Relaxed structures from a DFT study of Pt on Si's site in HfSiO4 (I41/amd)

They can include metastable forms and reference structures, such as a clean host or a free molecule. Learned potentials proposed many of the starting structures, and made any amorphous part.

A periodic cell (Hf16O64PtSi15), relaxed in r2SCAN with forces of up to 0.45 eV/Å left:
96
Lattice="6.5812 -6.5812 5.9708 6.5812 6.5812 5.9708 -6.5812 -6.5812 5.9708" pbc="T T T"
O -1.204 -1.577 2.64
O 1.204 -1.575 2.64
Si 0 -1.615 3.737
Hf 3.316 1.639 3.779
O 3.28 -2.85 4.14
O 3.304 -0.422 4.159
O 0.001 -2.869 4.782
O 0.001 -0.463 4.882
Hf -0.001 -4.937 5.224
Si 3.294 -1.644 5.226
O -4.486 -4.935 5.581
O 4.481 -4.935 5.574
O -2.073 -4.938 5.668
O 2.072 -4.938 5.666
O 4.535 1.647 5.651
O 2.104 1.649 5.758
O 2.089 -1.659 6.313
O 4.518 -1.637 6.293
Si -3.323 -4.938 6.717
Si 3.323 -4.938 6.714
Hf 0 -1.668 6.702
Hf 6.582 -1.604 6.659
Hf 6.583 4.927 6.681
O 6.569 -6.141 6.782
O 6.569 -3.694 6.756
Si 3.347 1.645 6.766
O 0.001 -6.147 7.109
O 0.001 -3.727 7.112
O 6.581 0.439 7.146
O 6.581 2.87 7.15
O -3.353 -6.143 7.812
O 3.355 -6.142 7.811
O -3.363 -3.735 7.815
O 3.363 -3.736 7.814
O 3.36 0.419 7.828
O 3.36 2.869 7.829
Hf -3.3 -8.218 8.21
Hf 3.3 -8.218 8.214
Si 0.002 -4.938 8.194
Pt 6.593 -4.884 8.208
Hf 3.3 -1.656 8.21
Si 6.582 1.653 8.227
O -1.225 -8.155 8.589
O 1.226 -8.155 8.588
O -1.225 -1.711 8.597
O 1.225 -1.71 8.596
O 5.378 -1.71 8.604
O 7.784 -1.712 8.604
O -1.213 -4.935 9.274
O 1.217 -4.935 9.272
O 5.371 1.645 9.309
O 7.791 1.645 9.31
Si 0 -8.167 9.65
O 5.366 -4.992 9.647
O 7.805 -4.993 9.653
Si 0.001 -1.696 9.66
Si 6.581 -1.678 9.702
Hf 3.31 1.645 9.723
Hf 9.851 1.646 9.716
Hf 3.271 -4.942 9.751
O 3.301 -9.433 10.111
O 3.28 -7.003 10.129
O 3.286 -2.874 10.125
O 9.877 -2.873 10.125
O 3.3 -0.443 10.11
O 9.863 -0.445 10.11
O 0 -9.413 10.654
O 0 -0.454 10.674
O -0.001 -6.978 10.765
O 0 -2.884 10.772
O 6.583 -2.849 10.83
O 6.582 -0.431 10.754
Hf -0.001 -11.515 11.047
Si 3.287 -8.225 11.196
Hf 0.005 -4.929 11.197
Si 3.287 -1.652 11.194
Si 9.876 -1.652 11.195
Hf 6.581 -4.95 11.346
O 2.049 -4.935 11.622
O 4.481 -4.933 11.726
O 2.063 -8.22 12.262
O 4.494 -8.241 12.282
O 2.066 -1.653 12.265
O 11.097 -1.655 12.265
O 4.495 -1.64 12.278
O 8.668 -1.639 12.279
Si 3.237 -4.936 12.736
Hf 6.581 -1.629 12.669
O 6.582 -6.177 13.148
O 6.582 -3.697 13.145
O 3.224 -6.163 13.797
O 3.224 -3.711 13.798
Hf 3.281 -8.236 14.176
Si 6.582 -4.935 14.181
O 5.342 -4.938 15.216
O 7.821 -4.938 15.216

A periodic cell (Hf16O64PtSi15, charge +2), relaxed in r2SCAN with forces of up to 0.34 eV/Å left:
96
Lattice="6.5812 -6.5812 5.9708 6.5812 6.5812 5.9708 -6.5812 -6.5812 5.9708" pbc="T T T"
O -1.202 -1.587 2.642
O 1.204 -1.589 2.645
Si 0 -1.626 3.745
Hf 3.413 1.644 3.743
O 3.289 -2.853 4.142
O 3.304 -0.415 4.155
O 0 -2.858 4.801
O -0.002 -0.418 4.84
Hf -0.001 -4.936 5.225
Si 3.296 -1.641 5.228
O -4.52 -4.933 5.62
O 4.521 -4.937 5.619
O 4.529 1.647 5.644
O -2.078 -4.935 5.654
O 2.079 -4.937 5.651
O 2.084 1.647 5.68
O 2.084 -1.648 6.313
O 4.522 -1.634 6.301
Si -3.31 -4.936 6.711
Si 3.31 -4.936 6.71
Hf -0.001 -1.664 6.71
Hf 6.583 -1.517 6.708
Si 3.321 1.645 6.737
Hf 6.583 4.816 6.713
O 6.59 -6.194 6.889
O 6.574 -3.666 6.888
O 0.001 -6.152 7.115
O 0 -3.72 7.116
O 6.581 0.455 7.146
O 6.581 2.842 7.147
O -3.343 -6.141 7.81
O 3.344 -6.139 7.812
O -3.348 -3.734 7.814
O 3.347 -3.734 7.812
O 3.321 0.428 7.807
O 3.32 2.863 7.807
Hf -3.29 -8.228 8.212
Hf 3.29 -8.227 8.215
Si 0 -4.936 8.179
Pt 6.582 -4.926 8.214
Hf 3.29 -1.645 8.214
Si 6.582 1.647 8.246
O -1.218 -8.196 8.617
O 1.219 -8.196 8.617
O -1.218 -1.675 8.62
O 1.218 -1.674 8.619
O 5.378 -1.699 8.613
O 7.784 -1.7 8.612
O -1.194 -4.936 9.279
O 1.193 -4.935 9.278
O 5.365 1.646 9.308
O 7.798 1.646 9.309
O 7.846 -4.964 9.537
O 5.316 -4.946 9.536
Si 0 -8.195 9.687
Hf 3.166 -4.936 9.717
Si 0 -1.674 9.69
Si 6.581 -1.664 9.714
Hf 3.31 1.646 9.718
Hf 9.852 1.646 9.713
O 3.295 -9.434 10.112
O 3.28 -6.995 10.126
O 3.281 -2.876 10.124
O 9.882 -2.876 10.125
O 3.293 -0.437 10.113
O 9.869 -0.439 10.112
O -0.001 -9.433 10.743
O 0 -0.436 10.747
O 0 -6.987 10.779
O -0.001 -2.882 10.781
O 6.584 -2.88 10.8
O 6.582 -0.435 10.773
Hf 0.002 -11.516 11.029
Si 3.286 -8.222 11.198
Hf 0.003 -4.935 11.199
Si 3.287 -1.65 11.197
Si 9.877 -1.65 11.198
Hf 6.581 -4.939 11.369
O 2.053 -4.934 11.616
O 4.5 -4.936 11.652
O 2.059 -8.218 12.269
O 4.498 -8.231 12.284
O 2.062 -1.657 12.271
O 11.103 -1.655 12.271
O 4.5 -1.644 12.282
O 8.665 -1.643 12.284
Si 3.261 -4.936 12.708
Hf 6.581 -1.627 12.68
O 6.582 -6.162 13.132
O 6.583 -3.709 13.131
O 3.261 -6.155 13.777
O 3.263 -3.718 13.777
Hf 3.291 -8.225 14.18
Si 6.582 -4.935 14.184
O 5.355 -4.936 15.236
O 7.808 -4.935 15.236

A periodic cell (Hf16O64PtSi15, charge -2), relaxed in r2SCAN:
96
Lattice="6.5812 -6.5812 5.9708 6.5812 6.5812 5.9708 -6.5812 -6.5812 5.9708" pbc="T T T"
O 0.492 0.377 0.797
O -1.174 -1.574 2.599
O 1.252 -1.632 2.7
Si -0.004 -1.616 3.729
O 1.269 1.152 3.681
Hf 3.233 1.598 3.786
O 3.39 -0.469 4.123
O 3.322 -2.895 4.188
O -0.013 -2.872 4.779
O -0.181 -0.485 4.883
Hf 0 -4.937 5.226
Si 3.289 -1.648 5.224
O 4.453 -5.116 5.568
O -4.452 -4.755 5.567
O -2.064 -4.925 5.669
O 2.064 -4.95 5.67
O 4.526 1.632 5.658
O 2.102 1.71 5.761
O 2.041 -1.613 6.261
O 4.467 -1.548 6.326
Si -3.32 -4.932 6.72
Si 3.321 -4.94 6.72
Hf -0.036 -1.655 6.7
Hf 6.534 -1.704 6.663
Hf 6.628 4.995 6.664
O 6.092 -3.668 6.769
Si 3.341 1.668 6.768
O 0.003 -6.147 7.119
O -0.003 -3.726 7.119
O 6.573 0.423 7.139
O 6.592 2.868 7.14
O -3.305 -6.188 7.75
O 3.304 -3.684 7.75
O 3.316 0.449 7.842
O 3.374 2.896 7.827
O 3.363 -6.111 7.851
O -3.36 -3.762 7.851
Hf -3.277 -8.24 8.211
Hf 3.331 -8.186 8.209
Si 0.001 -4.937 8.212
Pt 6.585 -4.936 8.21
Hf 3.278 -1.633 8.21
Si 6.582 1.645 8.208
O -1.196 -8.202 8.578
O 1.252 -8.144 8.595
O -1.251 -1.729 8.594
O 1.197 -1.671 8.579
O 7.756 -1.716 8.569
O 5.33 -1.66 8.67
O -1.222 -4.947 9.28
O 1.224 -4.927 9.28
O 5.372 1.647 9.302
O 7.792 1.642 9.302
Si 0.023 -8.177 9.652
O 5.314 -4.45 9.651
Si -0.023 -1.696 9.653
Si 6.585 -1.676 9.699
Hf 9.864 1.608 9.723
Hf 3.3 1.681 9.721
Hf 3.35 -4.889 9.755
O 3.341 -9.392 10.081
O 3.313 -6.981 10.142
O 9.85 -2.892 10.142
O 3.194 -2.822 10.094
O 9.823 -0.48 10.082
O 3.258 -0.396 10.159
O 0.064 -9.416 10.659
O -0.065 -0.456 10.659
O -0.013 -6.992 10.763
O 0.013 -2.881 10.762
O 6.594 -0.42 10.751
O 6.76 -2.808 10.852
Hf 0 -11.517 11.165
Si 3.278 -8.214 11.196
Hf 0 -4.936 11.194
Hf 6.582 -4.937 11.225
Si 9.886 -1.659 11.195
Si 3.293 -1.644 11.196
O 2.056 -4.923 11.628
O 4.481 -5 11.732
O 2.045 -8.249 12.249
O 4.54 -1.678 12.233
O 11.118 -1.624 12.249
O 4.456 -8.276 12.31
O 2.115 -1.745 12.297
O 8.706 -1.596 12.309
Si 3.241 -4.959 12.739
Hf 6.618 -1.637 12.67
O 6.577 -6.171 13.131
O 6.587 -3.701 13.131
O 3.207 -6.188 13.797
O 3.265 -3.741 13.813
Hf 3.251 -8.268 14.182
Si 6.582 -4.936 14.181
O 5.346 -4.941 15.23
O 7.816 -4.931 15.232

A periodic cell (Hf16O64PtSi15, charge -4), relaxed in r2SCAN with forces of up to 0.20 eV/Å left:
96
Lattice="6.5812 -6.5812 5.9708 6.5812 6.5812 5.9708 -6.5812 -6.5812 5.9708" pbc="T T T"
O 1.241 -1.674 2.665
O -1.212 -1.641 2.667
Si 0.015 -1.683 3.725
Hf 3.276 1.628 3.788
O 3.266 -0.458 4.112
O 3.344 -2.888 4.208
O -0.011 -2.925 4.78
O 0.057 -0.519 4.854
Hf -0.018 -5.031 5.199
Si 3.292 -1.629 5.232
O 4.382 -5.21 5.547
O -2.076 -4.977 5.645
O -4.475 -4.934 5.602
O 2.028 -4.951 5.659
O 2.088 1.571 5.748
O 4.517 1.641 5.657
O 2.067 -1.683 6.295
O 4.465 -1.401 6.299
O 5.655 -3.525 6.637
Si 3.282 -4.977 6.716
Si -3.308 -4.94 6.728
Hf 0.005 -1.681 6.71
Hf 6.586 -1.741 6.708
Hf 6.593 5.043 6.68
Si 3.32 1.626 6.76
O 6.613 -6.214 6.956
O -0.014 -6.177 7.118
O -0.008 -3.751 7.121
O 6.561 0.437 7.087
O 6.581 2.861 7.147
O -3.308 -6.17 7.786
O 3.279 -6.18 7.803
O -3.184 -3.721 7.789
O 3.267 -3.738 7.774
O 3.331 2.865 7.809
O 3.305 0.43 7.855
Pt 6.866 -4.041 8.066
Hf -3.282 -8.227 8.22
Hf 3.316 -8.225 8.203
Si 0.01 -4.96 8.21
Hf 3.32 -1.654 8.194
Si 6.572 1.622 8.19
O -1.201 -8.243 8.632
O 1.248 -8.179 8.553
O -1.215 -1.702 8.589
O 1.23 -1.696 8.599
O 5.322 -1.533 8.641
O 7.871 -1.339 8.656
O -1.208 -4.964 9.281
O 1.223 -4.957 9.277
O 5.361 1.604 9.288
O 7.784 1.606 9.289
O 5.292 -5.142 9.53
O 7.918 -4.901 9.52
Si 6.623 -1.807 9.602
Si 0.063 -8.216 9.665
Hf 3.398 -4.957 9.738
Si 0.002 -1.69 9.665
Hf 3.262 1.625 9.719
Hf 9.869 1.602 9.718
O 3.312 -9.457 10.115
O 3.254 -7.038 10.125
O 3.329 -2.867 10.111
O 9.879 -2.876 10.12
O 9.9 -0.472 10.084
O 3.267 -0.445 10.135
O 0.233 -9.441 10.678
O 0.031 -6.993 10.722
O 0.005 -2.895 10.748
O -0.018 -0.452 10.678
O 6.584 -2.884 10.844
O 6.571 -0.523 10.769
Hf 6.561 -4.999 11.127
Si 3.296 -8.245 11.194
Hf 0.015 -4.954 11.195
Si 3.302 -1.664 11.196
Si 9.894 -1.658 11.183
Hf -0.059 -11.519 11.333
O 2.067 -4.938 11.641
O 4.502 -4.881 11.741
O 4.527 -8.229 12.247
O 2.113 -8.226 12.293
O 2.09 -1.684 12.267
O 4.502 -1.661 12.292
O 8.678 -1.651 12.251
O 11.093 -1.668 12.269
Hf 6.595 -1.681 12.645
Si 3.259 -4.92 12.737
O 6.55 -6.195 13.131
O 6.604 -3.721 13.135
O 3.301 -6.151 13.789
O 3.225 -3.71 13.82
Hf 3.273 -8.241 14.17
Si 6.581 -4.953 14.19
O 7.826 -4.979 15.222
O 5.346 -4.906 15.248

A periodic cell (Hf16O64PtSi15, charge -3, atomic moments summing to 0.9 μB), relaxed in r2SCAN with forces of up to 0.22 eV/Å left:
96
Lattice="6.5812 -6.5812 5.9708 6.5812 6.5812 5.9708 -6.5812 -6.5812 5.9708" pbc="T T T"
O -1.219 -1.64 2.64
O 1.223 -1.641 2.687
Si -0.02 -1.661 3.733
O 1.403 0.921 3.744
Hf 3.26 1.621 3.775
O 3.481 -0.474 4.145
O 3.276 -2.882 4.157
O -0.013 -2.914 4.786
O -0.179 -0.547 4.899
Hf -0.077 -4.961 5.242
Si 3.304 -1.656 5.218
O -4.516 -4.917 5.536
O 4.434 -4.956 5.581
O 2.026 -4.954 5.664
O -2.155 -4.945 5.653
O 4.523 1.664 5.668
O 2.077 1.79 5.766
O 2.057 -1.617 6.258
O 4.486 -1.642 6.319
Hf 6.564 -1.645 6.634
Si 3.274 -4.938 6.717
Hf -0.025 -1.664 6.707
Hf 6.579 5.034 6.695
Si -3.448 -4.907 6.785
O 6.445 -3.596 6.811
Si 3.318 1.684 6.76
O 6.553 -6.181 6.943
O -0.026 -6.161 7.115
O -0.031 -3.738 7.128
O 6.561 0.446 7.129
O 6.578 2.882 7.148
O -3.215 -6.189 7.778
O 3.314 -6.156 7.786
O -3.063 -3.672 7.793
O 3.293 -3.704 7.768
O 3.311 0.432 7.801
O 3.362 2.888 7.848
Hf -3.288 -8.209 8.216
Hf 3.305 -8.206 8.209
Si -0.001 -4.955 8.218
Pt 7.404 -4.617 8.179
Hf 3.298 -1.649 8.2
Si 6.567 1.658 8.208
O -1.208 -8.193 8.552
O 1.231 -8.168 8.581
O -1.218 -1.657 8.607
O 1.222 -1.686 8.587
O 5.351 -1.66 8.625
O 7.795 -1.625 8.601
O -1.193 -4.975 9.317
O 1.229 -4.939 9.268
O 5.355 1.629 9.303
O 7.774 1.627 9.298
O 5.324 -4.933 9.492
Si -0.001 -8.182 9.633
Hf 3.417 -4.934 9.729
Si 0.009 -1.672 9.667
Si 6.579 -1.678 9.678
Hf 3.274 1.649 9.728
Hf 9.838 1.635 9.714
O 3.301 -9.425 10.116
O 3.278 -7.012 10.121
O 3.264 -2.857 10.112
O 9.848 -2.86 10.109
O 3.279 -0.44 10.104
O 9.863 -0.441 10.116
O -0.025 -9.429 10.619
O 0.005 -0.439 10.688
O 0.003 -6.998 10.752
O 0.007 -2.87 10.757
O 6.636 -2.869 10.778
O 6.56 -0.452 10.762
Hf 6.556 -5.01 11.12
Hf -0.054 -11.514 11.199
Si 3.288 -8.22 11.196
Hf 0.007 -4.917 11.185
Si 9.865 -1.655 11.191
Si 3.282 -1.648 11.188
O 2.045 -4.932 11.635
O 4.483 -4.958 11.724
O 4.508 -1.682 12.244
O 2.067 -8.243 12.26
O 4.478 -8.216 12.296
O 11.085 -1.661 12.254
O 2.079 -1.634 12.276
O 8.66 -1.637 12.272
Si 3.239 -4.937 12.727
Hf 6.581 -1.673 12.653
O 6.58 -6.176 13.106
O 6.544 -3.701 13.117
O 3.224 -6.16 13.795
O 3.237 -3.714 13.796
Hf 3.288 -8.24 14.184
Si 6.565 -4.939 14.16
O 5.329 -4.963 15.222
O 7.8 -4.934 15.207

A periodic cell (Hf16O64PtSi15, charge -1, atomic moments summing to 0.9 μB), relaxed in r2SCAN:
96
Lattice="6.5812 -6.5812 5.9708 6.5812 6.5812 5.9708 -6.5812 -6.5812 5.9708" pbc="T T T"
O -1.181 -1.564 2.607
O 1.236 -1.612 2.68
Si -0.003 -1.616 3.732
Hf 3.271 1.617 3.785
O 3.353 -0.45 4.136
O 3.31 -2.88 4.171
O -0.01 -2.87 4.78
O -0.128 -0.472 4.88
Hf 0.001 -4.937 5.225
Si 3.289 -1.647 5.224
O 4.466 -5.065 5.571
O -4.465 -4.807 5.57
O -2.066 -4.926 5.669
O 2.066 -4.947 5.67
O 4.53 1.636 5.654
O 2.104 1.686 5.76
O 2.056 -1.627 6.278
O 4.486 -1.585 6.313
Si -3.32 -4.934 6.718
Si 3.32 -4.94 6.718
Hf -0.024 -1.662 6.699
Hf 6.552 -1.666 6.665
Hf 6.61 4.956 6.665
O 6.942 -6.178 6.773
O 6.222 -3.695 6.773
Si 3.344 1.659 6.768
O 0.002 -6.146 7.115
O -0.002 -3.727 7.116
O 6.575 0.425 7.142
O 6.589 2.866 7.143
O -3.324 -6.173 7.769
O 3.373 -6.118 7.843
O -3.372 -3.756 7.843
O 3.324 -3.7 7.769
O 3.333 0.439 7.837
O 3.373 2.888 7.826
Hf -3.285 -8.232 8.21
Hf 3.321 -8.197 8.209
Si 0.001 -4.936 8.205
Pt 6.583 -4.936 8.21
Hf 3.286 -1.641 8.21
Si 6.582 1.645 8.215
O -1.205 -8.185 8.583
O 1.243 -8.144 8.595
O -1.243 -1.728 8.595
O 1.206 -1.688 8.583
O 7.763 -1.728 8.577
O 5.345 -1.679 8.651
O -1.22 -4.944 9.277
O 1.221 -4.93 9.278
O 5.372 1.647 9.305
O 7.791 1.643 9.305
O 7.824 -5.297 9.647
O 5.34 -4.577 9.647
Si 0.015 -8.173 9.653
Si -0.015 -1.7 9.653
Si 6.585 -1.675 9.702
Hf 9.856 1.62 9.723
Hf 3.307 1.67 9.721
Hf 3.312 -4.907 9.754
O 3.33 -9.402 10.087
O 3.308 -6.985 10.14
O 9.856 -2.888 10.14
O 3.23 -2.841 10.107
O 9.833 -0.47 10.088
O 3.271 -0.411 10.142
O 0.041 -9.414 10.66
O -0.041 -0.459 10.661
O -0.009 -6.989 10.767
O 0.009 -2.885 10.767
O 6.71 -2.82 10.85
O 6.592 -0.422 10.751
Hf 0 -11.518 11.101
Si 3.282 -8.218 11.195
Hf 0 -4.936 11.195
Si 9.882 -1.655 11.195
Si 3.292 -1.644 11.196
Hf 6.582 -4.936 11.29
O 2.053 -4.927 11.624
O 4.478 -4.977 11.731
O 4.526 -1.665 12.249
O 4.467 -8.266 12.304
O 2.049 -8.244 12.251
O 2.096 -1.708 12.284
O 8.696 -1.607 12.303
O 11.114 -1.63 12.251
Si 3.237 -4.951 12.738
Hf 6.607 -1.629 12.669
O 6.577 -6.173 13.137
O 6.587 -3.699 13.138
O 3.208 -6.18 13.796
O 3.248 -3.731 13.809
Hf 3.261 -8.257 14.182
Si 6.582 -4.936 14.181
O 5.344 -4.941 15.224
O 7.819 -4.932 15.224

A periodic cell (Hf16O64PtSi15, charge +1, atomic moments summing to 0.9 μB), relaxed in r2SCAN with forces of up to 0.24 eV/Å left:
96
Lattice="6.5812 -6.5812 5.9708 6.5812 6.5812 5.9708 -6.5812 -6.5812 5.9708" pbc="T T T"
O -1.203 -1.583 2.639
O 1.203 -1.581 2.639
Si 0 -1.622 3.739
Hf 3.369 1.643 3.762
O 3.285 -2.852 4.139
O 3.303 -0.418 4.156
O 0.001 -2.864 4.79
O 0.001 -0.439 4.858
Hf 0 -4.936 5.224
Si 3.295 -1.643 5.225
O -4.504 -4.935 5.601
O 4.501 -4.936 5.596
O 4.532 1.646 5.649
O -2.075 -4.936 5.659
O 2.075 -4.937 5.658
O 2.095 1.647 5.716
O 2.086 -1.655 6.311
O 4.52 -1.636 6.295
Si -3.315 -4.937 6.713
Si 3.315 -4.937 6.711
Hf 0 -1.667 6.703
Hf 6.582 -1.56 6.683
Hf 6.583 4.864 6.69
O 6.575 -6.168 6.834
O 6.575 -3.686 6.827
Si 3.332 1.645 6.751
O 0.001 -6.149 7.113
O 0.001 -3.725 7.114
O 6.581 0.444 7.143
O 6.581 2.856 7.146
O -3.347 -6.141 7.811
O 3.349 -6.141 7.81
O -3.355 -3.735 7.814
O 3.356 -3.736 7.813
O 3.338 0.423 7.817
O 3.339 2.865 7.819
Hf -3.295 -8.224 8.21
Hf 3.295 -8.223 8.212
Si 0.001 -4.937 8.187
Pt 6.587 -4.917 8.21
Hf 3.294 -1.65 8.211
Si 6.582 1.649 8.233
O -1.221 -8.178 8.601
O 1.222 -8.178 8.6
O -1.221 -1.692 8.604
O 1.222 -1.692 8.604
O 5.378 -1.704 8.607
O 7.784 -1.706 8.607
O -1.204 -4.936 9.277
O 1.207 -4.936 9.275
O 5.369 1.645 9.306
O 7.793 1.645 9.307
O 5.343 -4.964 9.589
O 7.825 -4.964 9.591
Si 0 -8.185 9.667
Hf 3.214 -4.938 9.736
Si 0 -1.684 9.671
Si 6.581 -1.67 9.707
Hf 3.312 1.645 9.72
Hf 9.85 1.645 9.715
O 3.297 -9.434 10.11
O 3.28 -6.999 10.126
O 3.283 -2.874 10.123
O 9.88 -2.874 10.124
O 3.297 -0.44 10.111
O 9.866 -0.441 10.111
O 0 -9.422 10.7
O 0 -0.448 10.708
O 0 -6.984 10.77
O 0 -2.884 10.773
O 6.582 -2.863 10.814
O 6.582 -0.432 10.763
Hf 0 -11.516 11.039
Si 3.287 -8.224 11.196
Hf 0.003 -4.933 11.197
Si 3.287 -1.651 11.195
Si 9.876 -1.651 11.196
Hf 6.581 -4.941 11.353
O 2.051 -4.935 11.62
O 4.488 -4.934 11.686
O 2.062 -8.218 12.265
O 4.496 -8.236 12.281
O 2.064 -1.655 12.266
O 11.099 -1.656 12.267
O 4.498 -1.642 12.279
O 8.666 -1.642 12.28
Si 3.252 -4.937 12.722
Hf 6.581 -1.626 12.672
O 6.582 -6.168 13.137
O 6.582 -3.704 13.135
O 3.244 -6.159 13.788
O 3.244 -3.715 13.789
Hf 3.287 -8.231 14.178
Si 6.582 -4.936 14.181
O 5.35 -4.937 15.226
O 7.814 -4.936 15.226

A periodic cell (Hf16O64PtSi15, charge +2), relaxed in r2SCAN with forces of up to 0.38 eV/Å left:
96
Lattice="6.5812 -6.5812 5.9708 6.5812 6.5812 5.9708 -6.5812 -6.5812 5.9708" pbc="T T T"
O 1.171 -1.559 2.628
O -1.246 -1.728 2.661
Si -0.031 -1.653 3.738
Hf 3.463 1.633 3.786
O 3.255 -2.874 4.134
O 3.29 -0.437 4.167
O -0.012 -2.885 4.803
O -0.005 -0.443 4.828
Hf -0.033 -4.949 5.242
Si 3.27 -1.665 5.227
O -2.367 -4.951 5.584
O 2.02 -4.95 5.649
O 4.432 -4.947 5.584
O 2.106 1.629 5.643
O 4.562 1.63 5.655
O 2.063 -1.68 6.313
O 4.501 -1.647 6.293
Si 3.244 -4.948 6.716
Hf -0.014 -1.664 6.71
Hf 6.566 -1.539 6.693
Si 3.322 1.631 6.703
Hf 6.561 4.801 6.69
Si -3.395 -4.941 6.828
O 6.123 -6.291 7.03
O -0.048 -6.157 7.109
O -0.05 -3.744 7.108
O 6.061 -3.592 7.096
O 6.61 0.437 7.129
O 6.608 2.826 7.13
O 3.305 -6.159 7.796
O 3.296 -3.74 7.799
O 3.308 0.416 7.78
O 3.308 2.847 7.78
O -3.252 -6.162 7.877
O -3.226 -3.727 7.877
Pt 6.813 -4.944 8.032
Hf -3.298 -8.242 8.217
Hf 3.27 -8.228 8.211
Si 0.033 -4.95 8.192
Hf 3.27 -1.67 8.209
Si 6.593 1.631 8.222
O -1.233 -8.246 8.624
O 1.2 -8.221 8.616
O 7.753 -1.757 8.605
O -1.232 -1.659 8.616
O 1.202 -1.691 8.611
O 5.336 -1.575 8.633
O -1.138 -4.955 9.316
O 1.258 -4.951 9.256
O 5.371 1.632 9.292
O 7.78 1.633 9.311
O 5.45 -4.959 9.41
O 7.906 -4.912 9.474
Hf 3.345 1.632 9.584
Si -0.011 -8.242 9.693
Hf 3.312 -4.95 9.695
Si -0.011 -1.672 9.684
Si 6.55 -1.66 9.711
Hf 9.814 1.633 9.672
O 3.208 -9.491 10.121
O 3.288 -7.038 10.112
O 3.296 -2.859 10.113
O 9.874 -2.879 10.14
O 3.203 -0.406 10.119
O 9.837 -0.443 10.106
O -0.012 -9.465 10.772
O 0.004 -7.021 10.776
O -0.002 -2.886 10.773
O 6.562 -2.869 10.804
O -0.011 -0.444 10.752
O 6.571 -0.428 10.776
Hf -0.16 -11.542 11.052
Si 3.267 -8.26 11.192
Hf 0.06 -4.953 11.171
Si 9.85 -1.651 11.199
Si 3.266 -1.635 11.191
Hf 6.579 -4.949 11.28
O 2.091 -4.948 11.584
O 4.518 -4.949 11.625
O 1.595 -11.504 12.3
O 2.049 -8.272 12.281
O 4.487 -8.252 12.269
O 11.078 -1.671 12.267
O 2.047 -1.628 12.277
O 4.481 -1.634 12.275
O 8.641 -1.636 12.284
Si 3.287 -4.949 12.684
Hf 6.563 -1.655 12.686
O 6.626 -6.172 13.13
O 6.625 -3.731 13.131
O 3.255 -6.165 13.761
O 3.256 -3.731 13.76
Hf 3.285 -8.234 14.187
Si 6.617 -4.952 14.193
O 5.346 -4.952 15.213
O 7.8 -4.951 15.341

A periodic cell (Hf16O64PtSi15, charge +2, atomic moments summing to 1.8 μB), relaxed in r2SCAN with forces of up to 0.24 eV/Å left:
96
Lattice="6.5812 -6.5812 5.9708 6.5812 6.5812 5.9708 -6.5812 -6.5812 5.9708" pbc="T T T"
O 1.166 -1.543 2.625
O -1.247 -1.687 2.658
Si -0.031 -1.641 3.736
Hf 3.458 1.632 3.806
O 3.238 -2.869 4.129
O 3.287 -0.436 4.174
O -0.019 -2.875 4.799
O -0.018 -0.428 4.827
Hf -0.043 -4.949 5.238
Si 3.261 -1.665 5.227
O 4.382 -4.949 5.534
O -2.368 -4.95 5.588
O 1.991 -4.949 5.672
O 2.121 1.631 5.686
O 4.574 1.633 5.668
O 2.053 -1.68 6.312
O 4.488 -1.639 6.294
Si 3.241 -4.948 6.705
Hf -0.024 -1.667 6.717
Hf 6.55 -1.573 6.694
Si 3.344 1.632 6.724
Hf 6.55 4.832 6.694
Si -3.383 -4.948 6.846
O 6.071 -6.228 6.919
O 6.068 -3.677 6.923
O -0.065 -6.155 7.108
O -0.066 -3.743 7.108
O 6.605 0.427 7.139
O 6.604 2.835 7.14
O 3.33 -6.152 7.799
O 3.327 -3.745 7.8
O 3.327 0.415 7.798
O 3.327 2.849 7.797
O -3.215 -6.169 7.888
O -3.207 -3.727 7.888
Pt 6.832 -4.956 8.047
Hf -3.3 -8.239 8.221
Hf 3.268 -8.232 8.209
Si 0.02 -4.949 8.192
Hf 3.268 -1.666 8.207
Si 6.589 1.63 8.223
O -1.231 -8.237 8.618
O 1.203 -8.188 8.609
O 7.748 -1.774 8.597
O -1.231 -1.659 8.619
O 1.203 -1.712 8.61
O 5.335 -1.626 8.627
O 1.256 -4.949 9.247
O -1.134 -4.95 9.33
O 5.368 1.631 9.296
O 7.775 1.632 9.316
O 5.491 -4.954 9.396
O 7.942 -4.931 9.503
Hf 3.34 1.633 9.603
Si -0.009 -8.221 9.686
Hf 3.273 -4.948 9.703
Si -0.009 -1.677 9.687
Si 6.549 -1.675 9.705
Hf 9.811 1.633 9.664
O 3.211 -9.481 10.12
O 3.29 -7.029 10.116
O 3.293 -2.868 10.116
O 9.871 -2.879 10.144
O 3.208 -0.416 10.119
O 9.82 -0.446 10.1
O -0.001 -9.452 10.743
O 0 -0.444 10.742
O 0.001 -7.013 10.781
O -0.001 -2.885 10.781
O 6.556 -2.887 10.798
O 6.564 -0.442 10.77
Hf -0.183 -11.528 11.075
Si 3.262 -8.256 11.195
Hf 0.057 -4.95 11.188
Si 9.843 -1.651 11.197
Si 3.262 -1.64 11.194
Hf 6.628 -4.948 11.315
O 2.098 -4.948 11.583
O 4.532 -4.949 11.614
O 1.61 -11.527 12.337
O 2.046 -8.275 12.282
O 4.484 -8.246 12.27
O 11.069 -1.679 12.266
O 2.045 -1.624 12.281
O 4.481 -1.647 12.272
O 8.635 -1.637 12.283
Si 3.303 -4.949 12.679
Hf 6.557 -1.648 12.688
O 6.64 -6.172 13.142
O 6.64 -3.726 13.141
O 3.259 -6.166 13.755
O 3.259 -3.731 13.754
Hf 3.281 -8.239 14.189
Si 6.625 -4.949 14.206
O 5.345 -4.948 15.207
O 7.807 -4.947 15.35
